First-principles data

Within MACE-MPA-0 (machine-learned potential), ordered Cd0.5Mg0.5O in P6_3/mmc (remark: without LO-TO splitting) is found to have a maximum zone-center phonon frequency (no LO-TO splitting) of 802 cm^-1.

Within GFN1-xTB (tight binding), TaW6 in R-3m (remark: without LO-TO splitting) is found to have a maximum zone-center phonon frequency (no LO-TO splitting) of 225 cm^-1.

Within DFT-PBEsol, Mg2AgZn3 in R-3m (remark: without LO-TO splitting) is found to have a maximum zone-center phonon frequency (no LO-TO splitting) of 279 cm^-1.

Within SOGGA11, BaSiN2 in I-42d ((110) biaxial strain, ε_∥ = +2.4%, ε_⊥ = 0) (remark: without LO-TO splitting) is found to have a maximum zone-center phonon frequency (no LO-TO splitting) of 965 cm^-1.

Within DFT (LDA), full-Heusler VRu2Si (pressurized to 7.5 GPa) (remark: not the ground state; without LO-TO splitting) is found to have a maximum zone-center phonon frequency (no LO-TO splitting) of 326 cm^-1.

TaRuNiZn in F-43m was studied in DFT (LDA) (remark: without LO-TO splitting), where its maximum zone-center phonon frequency (no LO-TO splitting) equals 216 cm^-1.

Cs2LiAlCl6 in Fm-3m (+2.25% (111) biaxial strain) was studied in PET-OMAD-S+D3(BJ) (machine-learned potential) (remark: without LO-TO splitting), where its maximum zone-center phonon frequency (no LO-TO splitting) equals 339 cm^-1.

SnC in P4_2/mnm (uniaxially strained by +0.5% along [001]) was studied in DFT-PBEsol (remark: without LO-TO splitting), where its maximum zone-center phonon frequency (no LO-TO splitting) equals 679 cm^-1.

PSCl in P3m1 was studied in PET-MAD-S 1.6+D3(BJ) (machine-learned potential) (remark: without LO-TO splitting), where its maximum zone-center phonon frequency (no LO-TO splitting) equals 439 cm^-1.

Within DFT-r2SCAN, MgSnO3 in P2_1/m (uniaxially strained by -0.8% along [010]) (remark: without LO-TO splitting) is found to have a maximum zone-center phonon frequency (no LO-TO splitting) of 726 cm^-1.

LaScTa2O8 in C2 (-2% (100) biaxial strain) was studied in DFT-PBEsol (remark: without LO-TO splitting), where its maximum zone-center phonon frequency (no LO-TO splitting) equals 805 cm^-1.

In5Sb3Te3 in Pmm2 was studied in DFT-r2SCAN (remark: without LO-TO splitting), where its maximum zone-center phonon frequency (no LO-TO splitting) equals 186 cm^-1.

ordered Mg0.25Cd0.25Hg0.5Te in Cm was studied in MACE-MPA-0 (machine-learned potential) (remark: without LO-TO splitting), where its maximum zone-center phonon frequency (no LO-TO splitting) equals 223 cm^-1.

Mg2C3 in C2/m (uniaxially strained by +3.6% along [001]) was studied in DFT-PBEsol (remark: without LO-TO splitting), where its maximum zone-center phonon frequency (no LO-TO splitting) equals 1716 cm^-1.

Within DFT-PBEsol, W3Fe in Fm-3m (remark: not the ground state; without LO-TO splitting) is found to have a maximum zone-center phonon frequency (no LO-TO splitting) of 206 cm^-1.

Within DFT-PBEsol, LiSr2CuO4 in P4/mmm (remark: without LO-TO splitting) is found to have a maximum zone-center phonon frequency (no LO-TO splitting) of 584 cm^-1.

TaW5Ti2 in I4/mmm was studied in EAM (force field) (remark: without LO-TO splitting), where its maximum zone-center phonon frequency (no LO-TO splitting) equals 294 cm^-1.

Within MACE-MPA-0 (machine-learned potential), SrAgSb in P-6m2 (remark: without LO-TO splitting) is found to have a maximum zone-center phonon frequency (no LO-TO splitting) of 142 cm^-1.

Within DFT-r2SCAN, RbLuTe2 in R-3m (remark: without LO-TO splitting) is found to have a maximum zone-center phonon frequency (no LO-TO splitting) of 144 cm^-1.

Within DFT-r2SCAN, Ba6STeSe4 in C2/m (remark: without LO-TO splitting) is found to have a maximum zone-center phonon frequency (no LO-TO splitting) of 183 cm^-1.

Within PET-OMat-S (machine-learned potential), Ga5AlN6 in Cmmm (remark: without LO-TO splitting) is found to have a maximum zone-center phonon frequency (no LO-TO splitting) of 609 cm^-1.

Ta3In in P4/mmm (-1.2% biaxial strain in the (100) plane) was studied in DFT-r2SCAN (remark: without LO-TO splitting), where its maximum zone-center phonon frequency (no LO-TO splitting) equals 187 cm^-1.

Within r²SCAN+D3(BJ), KC2S2 in I4/mmm (remark: without LO-TO splitting) is found to have a maximum zone-center phonon frequency (no LO-TO splitting) of 1475 cm^-1.

LaCuSn in P6_3mc (using the LaAuSn cell parameters) was studied in DFT-r2SCAN (remark: without LO-TO splitting), where its maximum zone-center phonon frequency (no LO-TO splitting) equals 141 cm^-1.

ordered SrZn2In0.5Ga0.5Ge in Amm2 was studied in PET-OMAD-S (machine-learned potential) (remark: without LO-TO splitting), where its maximum zone-center phonon frequency (no LO-TO splitting) equals 225 cm^-1.

Within DFT-r2SCAN, Al4As3Bi in P-43m (remark: without LO-TO splitting) is found to have a maximum zone-center phonon frequency (no LO-TO splitting) of 387 cm^-1.

3R-WS2 (sheared by +3.6% between the [11-20] and [1-100] axes) was studied in PET-OMat-S+D3(BJ) (machine-learned potential) (remark: without LO-TO splitting), where its maximum zone-center phonon frequency (no LO-TO splitting) equals 425 cm^-1. In experiments on WS2 (P63/mmc), the highest zone-centre phonon is 438 cm⁻¹ (at 300 K, by infrared reflectance, on a pressed pellet).

Within HSE12, LaSc3S4 in Pm-3m (+0.75% (001) biaxial strain) (remark: without LO-TO splitting) is found to have a maximum zone-center phonon frequency (no LO-TO splitting) of 393 cm^-1.

L12 PtPd3 in Pm-3m (-3% biaxial strain in the (001) plane) was studied in DFT (LDA) (remark: without LO-TO splitting), where its maximum zone-center phonon frequency (no LO-TO splitting) equals 248 cm^-1.

Within DFT (LDA), HgGeS in P3m1 (+1.2% biaxial strain in the (0001) plane) (remark: doubtful: it relaxed to a cell whose proportions differ from the given one's by over 8%; without LO-TO splitting) is found to have a maximum zone-center phonon frequency (no LO-TO splitting) of 339 cm^-1.

In3SbTe2 in Immm (pressurized to 1 GPa) was studied in DFT-PBEsol (remark: without LO-TO splitting), where its maximum zone-center phonon frequency (no LO-TO splitting) equals 134 cm^-1.

Within MACE-MPA-0 (machine-learned potential), LaLuO3 in Pnma (remark: without LO-TO splitting) is found to have a maximum zone-center phonon frequency (no LO-TO splitting) of 602 cm^-1.